Calculated properties

With rev-vdW-DF2, we obtain for GaInS₂Se (Cmc2₁) an atomic volume of 24 Å^3/atom.

Calculations on cubic Ag₃PO₄ with SCAN yield an atomic volume of 13 Å^3/atom. In experiments on it, the volume is 13.68 Å³/atom (diffraction).

Calculations on LaSc3As4Se4 (Pm) with PET-MAD-S 1.6 (machine-learned potential) yield an atomic volume of 22 Å^3/atom.

Calculations on Ge₃Si₃N₈ (R3) (biaxial ε_∥ = +1.5%, (0001) plane) with PET-MAD-S 1.6+D3(BJ) (machine-learned potential) yield an atomic volume of 11 Å^3/atom.

Calculations on NbCu (P4/mmm) with LDA yield an atomic volume of 14 Å^3/atom.

Calculations on Bi₃Ag₄Mg₄Sb (I4mm) with PET-OMAD-S (machine-learned potential) yield an atomic volume of 23 Å^3/atom.

Calculations on SnCdO₂ (I4̄2d) with PBEsol yield an atomic volume of 17 Å^3/atom.

With r2SCAN, we obtain for Mg4Hg2STe5 (P3m1) (at 2 GPa) an atomic volume of 25 Å^3/atom.

Calculations on NaSbO3 (Cmcm) with PBEsol yield an atomic volume of 12 Å^3/atom. Experimentally, NaSbO3 (R-3) has a volume of 12.92 Å³/atom (diffraction).

Calculations on AlZn₃La (I4mm) (at 8 GPa) with SevenNet-0 (machine-learned potential) yield an atomic volume of 18 Å^3/atom.

Calculations on Pd₂NiLa₃Mg₃ (P6̄2m) (biaxial ε_∥ = -1%, (101̄0) plane) with PBEsol yield an atomic volume of 22 Å^3/atom.

Calculations on Pb₂BaK₂Te₄ (C2/m) with PBEsol yield an atomic volume of 38 Å^3/atom.